compound, space group, system, lab value, functional, remark, volume per atom [Å³/atom]
18R-ZnS, R3m, -, "ZnS (4-layer polytype, P63mc): volume 19.81 Å³/atom (diffraction)", DFT-PBEsol, -, 19.2
SrPdGe₃, I4mm, -, -, DFT-r2SCAN, -, 20.7
Au2SnCuIn2, P-4m2, -, -, r2SCAN+SOC, -, 21.9
La₂PtGa₃, Imm2, -, -, DFT-PBEsol, -, 22.8
ilmenite-type ZnSiO₃, R3̄, -0.75% uniaxial strain along [1-100], unstrained ZnSiO3 (C2/c): volume 11.05 Å³/atom (diffraction), MACE-MPA-0 (machine-learned potential), -, 9.3
TiInSn, Cmcm, -, -, HSE12s, -, 20.5
HgGa₄P₄Te, R3m, -3.6% biaxial strain in the (0001) plane, -, PET-OMat-S (machine-learned potential), -, 22.1
CoO, Cmc2₁, -, CoO (Fm-3m): volume 9.68 Å³/atom (diffraction), MACE-MPA-0 (machine-learned potential), doubtful: it relaxed to a cell whose proportions differ from the given one's by over 8%, 12.4
L10 NiPd, -, -, -, MACE-MPA-0 (machine-learned potential), -, 13.4
LiCa₂Mg₃Au₆, Cmmm, -, -, OFR2, -, 19.0
WMoTiC₃, P6̄, -, -, DFT-r2SCAN, -, 10.5
Cd₂HgSeTe₂, P1, -, -, DFT-r2SCAN, -, 33.1
Nb₂ZnC, P6₃/mmc, -1% biaxial strain in the (10-10) plane, -, DFT-PBEsol, -, 14.0
HfNiTi₂Si₄, Pm, -, -, AM05, doubtful: it relaxed to a cell whose proportions differ from the given one's by over 8%, 14.6
Cu₂VTeS₃, Cm, +1.5% biaxial strain in the (001) plane, -, rVV10, -, 23.0
MgZnSe2, R-3m, -, -, AM05, -, 19.3